DFT results

Ba1 O3 Sr3 (space group Imm2) by r2SCAN -> mean atomic volume 27.8 Å³ per atom
Ag1 Hf1 Pd1 (space group I4mm) by r2SCAN -> mean atomic volume 17.5 Å³ per atom
C10H12N2 (space group P2_1/c), under an applied pressure of 1.5 GPa by PET-OMat-S+D3(BJ) (machine-learned potential) -> mean atomic volume 8.1 Å³ per atom [lab value: C10H12N2 (P21/c) at ambient pressure: volume 9.28 Å³/atom (298 K, diffraction)]
O6 Sr2 Ti1 Zr1 (space group Fm-3m) by LDA+U -> mean atomic volume 12.7 Å³ per atom
Ga5 Ni1 Ta1 Ti1 (space group P4/mmm) by HSE06 (remark: doubtful) -> mean atomic volume 15.2 Å³ per atom
silver bismuth telluride (AgBiTe2) (space group P4/mmm) by vdW-DF-cx -> mean atomic volume 29.2 Å³ per atom [lab value: AgBiTe2 (P-3m1): volume 29.89 Å³/atom (diffraction)]
Al1 B1 N2 (space group Pca2_1) by TPSS -> mean atomic volume 7.9 Å³ per atom
C6H28N6S6Sn2 (space group P-1) by r2SCAN -> mean atomic volume 11.2 Å³ per atom [lab value: volume 11.03 Å³/atom (170 K, diffraction)]